Calculated properties

Compound  Symmetry  Case  measured  Method  Calculated bandgap [eV]
orthorhombic OsB2  Pmmn  +2% biaxial strain in the (001) plane  unstrained OsB2 (orthorhombic, Pmmn): band gap = 0 eV (metallic, no gap)  r²SCAN  0.0
CdBeGe2As4  I-4  under uniaxial strain of -2% in the [001] direction  -  GGA-PBEsol  0.3